First-principles data

1. tetragonal PdSi2 (I4/mcm), cell parameters taken from CoSi2: r2SCAN (remark: without LO-TO splitting) top optical phonon 552 cm-1
2. triclinic RhO2F6 (P-1), pressure: 8 GPa: rVV10 (remark: without LO-TO splitting) top optical phonon 1613 cm-1
3. tetragonal WPd4 (I4/m): MACE-MPA-0 (machine-learned potential) (remark: without LO-TO splitting) top optical phonon 200 cm-1
4. B2 cesium iodide, pressure: 2 GPa: r2SCAN (remark: without LO-TO splitting) top optical phonon 78 cm-1; vs experiment: CsI (Pm-3m) at ambient pressure: highest zone-centre phonon 63.71 cm⁻¹ (measured phonon dispersion)
5. orthorhombic SiTe (silicon monotelluride) (Cmc21), (010) plane strained biaxially by -3%: r²SCAN+D3(BJ) (remark: without LO-TO splitting) top optical phonon 532 cm-1
6. Heusler MnCo2Ge, pressure: 2.5 GPa: HISS (remark: doubtful; without LO-TO splitting) top optical phonon 261 cm-1
7. tetragonal RhSn2 (I4/mcm): PBEsol (remark: without LO-TO splitting) top optical phonon 234 cm-1
8. tetragonal Pb4MgTeSe4 (I4/m), cell parameters taken from Pb4CdTeSe4: r2SCAN (remark: without LO-TO splitting) top optical phonon 161 cm-1
9. tetragonal Zr3Cu2 (I4/mmm): HSE06 (remark: without LO-TO splitting) top optical phonon 221 cm-1
10. high-temperature hexagonal barium aluminate, +5.4% [1-100]/[0001] shear strain: PBEsol (remark: without LO-TO splitting) top optical phonon 913 cm-1
11. rhombohedral ZnHfO3 (R3c): SevenNet-l3i5 (machine-learned potential) (remark: without LO-TO splitting) top optical phonon 727 cm-1
12. monoclinic CuBi3O6 (P2/m): r2SCAN (remark: without LO-TO splitting) top optical phonon 598 cm-1
13. tetragonal ScHfRhZn (P4mm): PBEsol (remark: without LO-TO splitting) top optical phonon 237 cm-1
14. tetragonal Al3P2As (P-4m2): PBEsol (remark: without LO-TO splitting) top optical phonon 462 cm-1
15. BeZn3S4 (P-43m): PET-OMat-S (machine-learned potential) (remark: without LO-TO splitting) top optical phonon 482 cm-1
16. tetragonal Mo2Ag2Cu (I4mm), pressure: 8 GPa: EAM (force field) (remark: doubtful: it relaxed to a cell whose proportions differ from the given one's by over 8%; without LO-TO splitting) top optical phonon 234 cm-1
17. rhombohedral GdYIr3Ga (R3m): r2SCAN (remark: without LO-TO splitting) top optical phonon 267 cm-1
18. trigonal ordered Mg0.5Hg0.5S0.25Se0.75 (P3m1): PBEsol (remark: without LO-TO splitting) top optical phonon 340 cm-1
19. ScNb2B4 (Immm): PBEsol (remark: without LO-TO splitting) top optical phonon 742 cm-1
20. PtAu5 (Cmmm), -2.4% biaxial strain in the (100) plane: SevenNet-l3i5 (machine-learned potential) (remark: without LO-TO splitting) top optical phonon 133 cm-1
21. tetragonal SnSe3 (P4/mmm): PET-OMat-S (machine-learned potential) (remark: without LO-TO splitting) top optical phonon 143 cm-1
22. SC16 gallium arsenide: Tersoff (force field) (remark: without LO-TO splitting) top optical phonon 390 cm-1; vs experiment: GaAs (F-43m): highest zone-centre phonon 268.2 cm⁻¹ (far-infrared ellipsometry)
23. tetragonal TiSiO4 (titanium orthosilicate) (I-4m2): rigid-ion Morse (force field) (remark: without LO-TO splitting) top optical phonon 851 cm-1
24. rhombohedral InGa5AlP7 (R3m): r2SCAN (remark: without LO-TO splitting) top optical phonon 465 cm-1